First-principles data

Crystal & Symmetry & System & Method & Remark & Result & measured \\
\hline
CsCl-type RuSi & Pm-3m & +1% biaxial strain in the (001) plane & PBEsol & - & DOS within ~0.2 eV of EF 0.121 states/eV per atom; strain energy per atom 4.109 meV atom⁻¹; mean biaxial stress (tension positive) 5.668 GPa & - \\
monoclinic Ni3Pt & P2/m & at a pressure of 8 GPa & PBEsol & - & DOS within ~0.2 eV of EF 1.437 states/eV per atom; mean Fermi velocity ⟨vF⟩ 2.698 10⁵ m/s; near-EF spin polarization -50.32 %; maximum site-projected spin moment 0.685 μ_B & - \\
monoclinic NiIr2TiSi4 & Pm & - & PW91 & - & DOS within ~0.2 eV of EF 0.561 states/eV per atom & - \\
orthorhombic RuTiBa2O6 & Pmm2 & - & LDA & - & DOS within ~0.2 eV of EF 0.384 states/eV per atom; maximum site-projected spin moment 0.003 μ_B & - \\
Ta2NbAl6 & C222 & - & LDA & - & DOS within ~0.2 eV of EF 0.722 states/eV per atom & - \\
antiperovskite MgCNi3 & - & -1.6% biaxial strain parallel to (001) & SCAN & - & DOS within ~0.2 eV of EF 0.826 states/eV per atom & - \\
tetragonal PtCo5Ti4 & P4/mmm & +3% biaxial strain parallel to (001) & r²SCAN+rVV10 & - & DOS within ~0.2 eV of EF 1.019 states/eV per atom & - \\
rhombohedral SnCuO3 & R-3 & keeping the MnSnO3 lattice & PBEsol & - & DOS within ~0.2 eV of EF 0.886 states/eV per atom; maximum site-projected spin moment 0.554 μ_B & - \\
tetragonal Al2CaSrO6 & P4/mmm & ε_[001] = +1.5%, uniaxial & PBEsol & - & DOS within ~0.2 eV of EF 0.639 states/eV per atom & - \\
tetragonal V2O2Te & I4_1md & at a pressure of 10 GPa & PBEsol & - & DOS within ~0.2 eV of EF 0.788 states/eV per atom; maximum site-projected spin moment 0.000 μ_B & - \\
rhombohedral ordered Hf0.4Ti0.6N & R-3m & - & PW91 & - & DOS within ~0.2 eV of EF 0.393 states/eV per atom & - \\
cubic ScNi & Pm-3m & -3% biaxial strain parallel to (001) & WC & doubtful: the k-mesh, or the interpolation on it, may be too coarse & DOS within ~0.2 eV of EF 0.656 states/eV per atom & - \\
orthorhombic Pb4Au & Ccce & initial structure: Aea2 (No. 41) & LDA & - & DOS within ~0.2 eV of EF 0.504 states/eV per atom; total energy with respect to the Ccce structure 0.000 meV atom⁻¹ & - \\
cubic ordered Si0.5Sn0.5 & Fm-3m & +1.5% biaxial strain parallel to (001) & r2SCAN & - & DOS within ~0.2 eV of EF 0.519 states/eV per atom; mean Fermi velocity ⟨vF⟩ 12.76 10⁵ m/s; strain energy per atom 6.419 meV atom⁻¹; mean biaxial stress (tension positive) 2.899 GPa & - \\
cubic Ga6Zr2C & Fm-3m & - & PBEsol & - & DOS within ~0.2 eV of EF 0.584 states/eV per atom & - \\
hexagonal ReWTe4 & P-6m2 & at a pressure of 4.5 GPa & r2SCAN & - & DOS within ~0.2 eV of EF 0.583 states/eV per atom & - \\
CsCl-type AlRu & - & - & revTPSS & - & DOS within ~0.2 eV of EF 0.782 states/eV per atom & - \\
hexagonal WHfN2 & P-6m2 & +6.75% shear, axes [0001] and [11-20] & LDA & - & DOS within ~0.2 eV of EF 0.182 states/eV per atom; mean Fermi velocity ⟨vF⟩ 2.600 10⁵ m/s; strain energy per atom 32.45 meV atom⁻¹; shearing stress (τ) 14.33 GPa & - \\
PtNiGeSi & Pmn21 & +3% uniaxial strain along [010], other dimensions held & LDA & - & DOS within ~0.2 eV of EF 0.271 states/eV per atom; uniaxial tensile stress (negative in compression) 7.055 GPa & - \\
monoclinic CuAu2Zr6 & C2/m & - & PBE & - & DOS within ~0.2 eV of EF 0.589 states/eV per atom & - \\
tetragonal Ag2Ta & I4/mmm & at a pressure of 9 GPa & optB88-vdW & - & DOS within ~0.2 eV of EF 0.677 states/eV per atom; mean Fermi velocity ⟨vF⟩ 5.825 10⁵ m/s & - \\
half-Heusler BiPdYb & - & - & PBE & - & DOS within ~0.2 eV of EF 0.759 states/eV per atom; mean Fermi velocity ⟨vF⟩ 4.282 10⁵ m/s & - \\
hexagonal Hg2La & P6/mmm & - & PBEsol & - & DOS within ~0.2 eV of EF 0.694 states/eV per atom; mean Fermi velocity ⟨vF⟩ 5.552 10⁵ m/s; m.p. 1191 K & melting point = 1316 K (thermal analysis) \\
monoclinic Ni3CoGe2Si2 & Pm & ε_[001] = +1%, uniaxial & r2SCAN & - & DOS within ~0.2 eV of EF 0.285 states/eV per atom & - \\
Fe2PtNi & P2/m & +0.75% biaxial strain in the (001) plane & PBE & - & DOS within ~0.2 eV of EF 0.918 states/eV per atom; mean Fermi velocity ⟨vF⟩ 3.018 10⁵ m/s; near-EF spin polarization -61.22 %; maximum site-projected spin moment 2.825 μ_B; strain energy per atom 1.738 meV atom⁻¹; mean biaxial stress (tension positive) 2.783 GPa & - \\
Pd3IrPt2Ge3 & Pm & +3% biaxial strain in the (010) plane, other dimensions held & PBE & - & DOS within ~0.2 eV of EF 0.335 states/eV per atom & - \\
monoclinic NiNaO2 & P2_1/c & +3% biaxial strain parallel to (001) & AM05 & doubtful & DOS within ~0.2 eV of EF 0.220 states/eV per atom; near-EF spin polarization 81.67 % & - \\
orthorhombic SnSi3CGe3 & Amm2 & uniaxially strained by +2% along [010], zero transverse strain & PW91+SOC & - & DOS within ~0.2 eV of EF 0.249 states/eV per atom & - \\
rhombohedral Ba2N & R-3m & - & TPSS & - & DOS within ~0.2 eV of EF 0.634 states/eV per atom; mean Fermi velocity ⟨vF⟩ 2.796 10⁵ m/s & - \\
rhombohedral Pb3Si & R3m & - & TPSS & - & DOS within ~0.2 eV of EF 0.268 states/eV per atom; mean Fermi velocity ⟨vF⟩ 6.034 10⁵ m/s & - \\
tetragonal ordered Ta0.5Nb0.5Ru3 & P4/mmm & - & PBE & - & DOS within ~0.2 eV of EF 1.100 states/eV per atom & - \\
Ga-I & - & +3.6% biaxial strain parallel to (100), zero out-of-plane strain & PBE+rVV10L & - & DOS within ~0.2 eV of EF 0.237 states/eV per atom; strain energy per atom 15.88 meV atom⁻¹; mean biaxial stress (tension positive) 3.525 GPa & - \\